{"compound": "Ti₆Ga₂N", "space_group": "Fm-3m, no. 225", "method": "MACE-MPA-0 (machine-learned potential)", "remark": "doubtful: the cell is unstable against strain in DFT", "Hill shear modulus [GPa]": 52.16, "Young's modulus E in the Hill approximation [GPa]": 138.8, "c11 [GPa]": 163.4, "c12 [GPa]": 123.6, "c44 [GPa]": 97.17, "ν_VRH": 0.331}
{"compound": "Ca2Pd3AgGa4", "space_group": "P-4m2", "system": "+1% biaxial strain in the (001) plane", "method": "LAK", "calculated band gap [eV]": 0.0}
{"compound": "InB₆Sb₇", "space_group": "R3, no. 146", "method": "hybrid DFT (HSE06)", "calculated band gap [eV]": 1.2}
{"compound": "H₄FeO₂Cl₂", "space_group": "C2/m, no. 12", "system": "uniaxially strained by +3% along [001]", "method": "B3LYP", "remark": "doubtful", "calculated band gap [eV]": 3.3}
{"compound": "BaC4O4", "space_group": "I41/amd", "method": "DFT (r2SCAN)", "calculated band gap [eV]": 4.3}
{"compound": "Au₂HgSiS₃Se", "space_group": "Cm, no. 8", "method": "DFT (PBEsol)", "remark": "doubtful: the gap is so narrow that the bands may be inverted", "average electron effective mass [m_e]": 0.29}
{"compound": "Cr₄MgGa", "space_group": "P4/nmm, no. 129", "method": "DFT (PBEsol)", "remark": "not the ground state; doubtful; without LO-TO splitting", "highest phonon wavenumber at q = 0 (without LO–TO splitting) [cm^-1]": 354}
{"compound": "NaLiMgZrSe₄", "space_group": "P2/m, no. 10", "system": "uniaxially strained by -1.5% along [100]", "method": "SCAN", "average electron effective mass [m_e]": 0.49}
{"compound": "C₁₄H₂₄CoN₂O₁₅As₄", "space_group": "C2/c, no. 15", "method": "TASK", "largest single-site spin moment (m_max) [μ_B]": 2.746}
{"compound": "UCoSb", "space_group": "F-43m, no. 216", "method": "DFT (PBEsol)", "atomic volume [Å³ per atom]": 20}
{"compound": "L21 MnCo₂Si", "method": "OFR2", "E_form [eV/atom]": -0.5, "measured": "formation enthalpy = -169.6 kJ/mol, or -0.4394 eV/atom (powder, 298 K, high-temperature direct synthesis calorimetry)"}
{"compound": "anatase TiO₂", "method": "DFT (r2SCAN)", "transverse sound velocity v_t of the polycrystalline aggregate [km s⁻¹]": 4.043, "Θ_D (elastic) [K]": 600.8, "measured": "TiO2 (phase not stated): Debye temperature = 760 K (limit as T approaches 0 K); TiO2 (rutile, P42/mnm): transverse speed of sound = 5.076 km/s (single crystal, 298 K, Hill average from single-crystal constants, Brillouin scattering)"}
{"compound": "Nb₂GaC", "space_group": "R3m, no. 160", "method": "DFT-LDA", "E_form [eV/atom]": -0.6}
{"compound": "KLaHf₂O₆", "space_group": "Amm2, no. 38", "system": "relaxed from the Cm phase", "method": "DFT (r2SCAN)", "relative total energy (Amm2 phase taken as zero) [meV per atom]": 0.00}
{"compound": "ordered Mg₀.₂₅Zn₀.₇₅Se", "space_group": "P-43m, no. 215", "method": "DFT-LDA", "remark": "without LO-TO splitting", "highest phonon wavenumber at q = 0 (without LO–TO splitting) [cm^-1]": 312}
{"compound": "Nb₂Mo₃N₅", "space_group": "P-6m2, no. 187", "method": "vdW-DF3-opt1", "DOS within ~0.2 eV of E_F [states/eV per atom]": 0.421}